{"formula": "BiAl(BO3)2", "sg": "C2", "xc": "PBE0", "formation energy per atom [eV atom⁻¹]": -2.37}
{"formula": "Bi2MoO6", "sg": "Aea2", "xc": "HSE06", "formation energy per atom [eV atom⁻¹]": -1.54}
{"formula": "Y2PS", "sg": "R-3m", "xc": "r2SCAN", "formation energy per atom [eV atom⁻¹]": -2.15}
{"formula": "Ni2SnTm6", "sg": "Immm", "xc": "PBEsol", "formation energy per atom [eV atom⁻¹]": -0.45}
{"formula": "AlCl6Cr", "sg": "C2", "xc": "r2SCAN+U", "formation energy per atom [eV atom⁻¹]": -1.59}
{"formula": "Sn4SeS3", "sg": "P-1", "xc": "r2SCAN+rVV10", "formation energy per atom [eV atom⁻¹]": -0.51}
{"formula": "Bi2S4Sn3Te2", "sg": "R-3m", "xc": "r2SCAN+rVV10", "formation energy per atom [eV atom⁻¹]": -0.38}
{"formula": "Hf3GaN", "sg": "Cmcm", "xc": "r2SCAN", "formation energy per atom [eV atom⁻¹]": -1.15}
{"formula": "AsLiO3", "sg": "C2/c", "xc": "HSE06", "formation energy per atom [eV atom⁻¹]": -1.61}
{"formula": "BBa3O3P", "sg": "P63/mmc", "xc": "r2SCAN+rVV10", "formation energy per atom [eV atom⁻¹]": -2.54}
{"formula": "OsSbSe", "sg": "P21/c", "xc": "r2SCAN+rVV10", "formation energy per atom [eV atom⁻¹]": -0.25}
{"formula": "CoO4Sb2", "sg": "P42/mbc", "xc": "r2SCAN", "formation energy per atom [eV atom⁻¹]": -1.34}
{"formula": "GaO6TaTi", "sg": "P42nm", "xc": "HSE06", "formation energy per atom [eV atom⁻¹]": -2.73}
{"formula": "HfVO4", "sg": "P2/c", "xc": "r2SCAN", "formation energy per atom [eV atom⁻¹]": -3.19}
{"formula": "K2CeMnO4", "sg": "P2/m", "xc": "r2SCAN+U", "formation energy per atom [eV atom⁻¹]": -2.48}
{"formula": "AsCu3S2Se2", "sg": "Pmn21", "xc": "r2SCAN", "formation energy per atom [eV atom⁻¹]": -0.24}
{"formula": "ZnSc2Se4", "sg": "Fd-3m", "xc": "r2SCAN+rVV10", "formation energy per atom [eV atom⁻¹]": -1.63}
{"formula": "Co2MnGe", "sg": "Fm-3m", "xc": "r2SCAN", "formation energy per atom [eV atom⁻¹]": -0.27, "experimental value": "formation enthalpy -127 kJ/mol (give or take 0.031, at 298 K, by direct synthesis calorimetry)"}
{"formula": "delta-AlHO2", "sg": "Pmn21", "xc": "r2SCAN", "formation energy per atom [eV atom⁻¹]": -2.47, "experimental value": "AlHO2 (boehmite, Cmcm): formation enthalpy -998.5 kJ/mol (298 K)"}
{"formula": "Ag3Pd6Sn", "sg": "P2/m", "xc": "r2SCAN", "formation energy per atom [eV atom⁻¹]": -0.22}
{"formula": "thenardite-type Ag2O4S", "xc": "r2SCAN", "formation energy per atom [eV atom⁻¹]": -0.99, "experimental value": "formation enthalpy -716 kJ/mol (298.15 K, evaluated thermochemical table)"}
{"formula": "Li2O6TeTi", "sg": "Pnn2", "xc": "r2SCAN+rVV10", "formation energy per atom [eV atom⁻¹]": -2.24}
{"formula": "AlBCu2S4", "sg": "I-4", "xc": "HSEsol", "formation energy per atom [eV atom⁻¹]": -0.74}
{"formula": "carlfriesite (CaO8Te3)", "xc": "HSE06", "formation energy per atom [eV atom⁻¹]": -1.39}